Calculated properties

InTe (space group I4/mcm) / r²SCAN+SOC (remark: without LO-TO splitting) / ω_max(Γ): 186 1/cm
K2PtBr4 (space group P4/mmm), +2.4% biaxial strain in the (001) plane, other dimensions held / GGA-PBE / mean nearest-neighbor separation: 2.772 Å / distance from bromine to the closest atom in its first coordination shell: 2.469 Å / longest Br bond length in the first coordination shell: 2.469 Å
ordered Sc0.5In0.5N (space group P4/mmm), uniaxial [110] strain of -0.5% / r²SCAN (remark: without LO-TO splitting) / ω_max(Γ): 524 1/cm
Sc3Co2Si3 (space group Cmcm) / GGA-PBE / maximum local spin moment: 0.000 μB
Pb2ZrSnO6 (space group P4mm), -3.6% uniaxial strain along [001], other dimensions held / GGA-PBEsol / directionally averaged hole effective mass (harmonic mean): 0.623 mₑ / strain energy per atom: 15.76 meV atom⁻¹ / uniaxial tensile stress (negative in compression): -10.40 GPa
SnHfS2Se2 (space group P3m1) / rVV10 / incompressibility: 36 GPa
CdGeBr6, 2D sheet / r²SCAN+SOC / E_vac − E_VBM: 7.18 eV
BiAgSeTe (space group R3m), +2.4% biaxial (11-20) strain at constant perpendicular cell length / HSE06@PBE / calculated minimum vertical band gap: 1.557 eV
Mn2LaNaO6 (space group P4/mmm), uniaxial [110] strain of +0.8% / MACE-MPA-0 (machine-learned potential) (remark: not the ground state) / atomic volume: 11.5 Å³/atom
CoO2, 2D sheet, in-plane uniaxial ε = +0.8%, ⊥ shortest lattice translation / LDA / average DOS within approximately ±0.2 eV of the Fermi level: 0.802 states/eV per atom
PbHgO3 (space group R32), lattice fixed to that of HgGeO3 / r²SCAN+D3(BJ) / calculated band gap: 0.00 eV
SnPbSi2O8 (space group Pm), on the lattice of SnGeSi2O8 / vdW-DF-cx / directionally averaged hole effective mass (harmonic mean): 2.171 mₑ
ordered Na0.25Li1.75O (space group Cm), +0.5% (010) biaxial strain / GGA-PBEsol / longest O bond length in the first coordination shell: 2.291 Å / perpendicular strain ε⊥ along the (010) normal: -0.274 %
CdAs (space group Pbca), -0.8% (001) biaxial strain / GGA-PBEsol / longest Cd bond length in the first coordination shell: 3.059 Å / perpendicular strain ε⊥ along the (001) normal: 0.747 %
AlGaMgO4 (space group Imma), -1.5% (001) biaxial strain / PET-OMAD-S (machine-learned potential) / atomic volume: 9.9 Å³/atom
Ti2WHfO8 (space group Cmmm) / PBEsol+U / magnetic moment: 0.16 μ_B/atom
cubic perovskite ZrCdO3 / GGA-PBEsol / incompressibility: 169 GPa
CoPdCaAs2 (space group P-4m2) / PET-OMat-S (machine-learned potential) / formation energy: -0.59 eV/atom
ordered VSe0.5S0.5 (space group P-6m2) / GGA-PBEsol / formation energy: -0.80 eV/atom
WMoZn6N8 (space group Pm), +1% (010) biaxial strain / r²SCAN / directionally averaged hole effective mass (harmonic mean): 1.401 mₑ / strain energy per atom: 1.932 meV atom⁻¹ / direction-averaged in-plane stress σip (positive for tension): 2.623 GPa
VScC2 (space group R-3m) / GGA-PBE / formation energy: -0.50 eV/atom
cubic CaTiO3 (space group Pm-3m) / r²SCAN (remark: without LO-TO splitting) / ω_max(Γ): 589 1/cm
YAl2N3 (space group P3m1) / CHGNet 0.3.0+D3(BJ) (machine-learned potential) / atomic volume: 12.8 Å³/atom
TaBiSr2O6 (space group R-3), +3% (0001) biaxial strain / HSE / calculated minimum vertical band gap: 3.249 eV
Ga2Cd2O5 (space group P-3m1), P = 4 GPa / vdW-DF2 / calculated band gap: 0.40 eV
PdNi3Si2 (space group P-3m1), at 6 GPa / optB86b-vdW / average DOS within approximately ±0.2 eV of the Fermi level: 0.531 states/eV per atom
Ga2NAs (space group Cm) / vdW-DF-cx / calculated band gap: 0.00 eV
Zn2AgAu (space group Fm-3m), +0.8% (001) biaxial strain / SevenNet-l3i5 (machine-learned potential) / atomic volume: 16.2 Å³/atom [experiment: unstrained Zn2AgAu (Fm-3m): volume = 15.60 Å³/atom (diffraction)]
PbSi3Ge4 (space group Cm) / GGA-PBE / formation energy: 0.16 eV/atom
ZrSnS4, 2D sheet / optB88-vdW / E_vac − E_CBM: 6.36 eV
Nb2PbO6 (space group R3) / PET-OMAD-S (machine-learned potential) / atomic volume: 13.6 Å³/atom [experiment: Nb2PbO6 (R3m): volume = 13.62 Å³/atom (diffraction)]
Hf3ZrO8 (space group P1), +1.5% biaxial strain in the (001) plane, other dimensions held / r²SCAN / effective mass of electrons: 2.14 mₑ